Q: What does GGA-PBE give for alpha-nickel(II) sulfide?
A: The (ρλ)_ab is 15.40 10⁻¹⁶ Ω m² and the ρ0 × λ (∥ c) is 7.374 10⁻¹⁶ Ω m².

Q: What does GGA-PBEsol give for GaYN2 (space group P-4m2) (remark: without LO-TO splitting)?
A: The highest Γ-point phonon frequency is 602 cm⁻¹.

In the lab, unstrained MgO (Fm-3m) shows a band gap of 7.77 eV (reflectance).
Q: What does HSE06@PBE give for MgO (space group Fm-3m) (+2.4% biaxial strain in the (001) plane, other dimensions held)?
A: The calculated direct band gap is 5.953 eV.

As measured, unstrained BaS (Fm-3m) has a highest zone-centre phonon of 150 cm⁻¹ (infrared reflection TO mode).
Q: What does GGA-PBEsol give for NaCl-type barium sulfide (+1.5% biaxial strain in the (111) plane) (remark: without LO-TO splitting)?
A: The highest Γ-point phonon frequency is 142 cm⁻¹.

Measurements on Rb2S (Fm-3m) find a volume of 37.31 Å³/atom (diffraction).
Q: What does PBE+D3(BJ) give for antifluorite Rb2S (space group Fm-3m)?
A: The cell volume per atom is 38.2 Å3/atom.

Q: What does SCAN give for NiPtRu2 (space group P-6m2)?
A: The calculated band gap is 0.00 eV.

Task: estimate the GGA-PBEsol result for fluorite-type lanthanum dihydride (space group Fm-3m) (-1% biaxial strain in the (001) plane) (remark: without LO-TO splitting).
Answer: highest Γ-point phonon frequency 975 cm⁻¹

Q: What does SevenNet-l3i5 (machine-learned potential) give for Ba2N (space group R-3m) (+2% biaxial strain in the (0001) plane)?
A: The strain-induced change in total energy is 5.130 meV/atom and the avg. in-plane stress (+ = tension) is 1.095 GPa.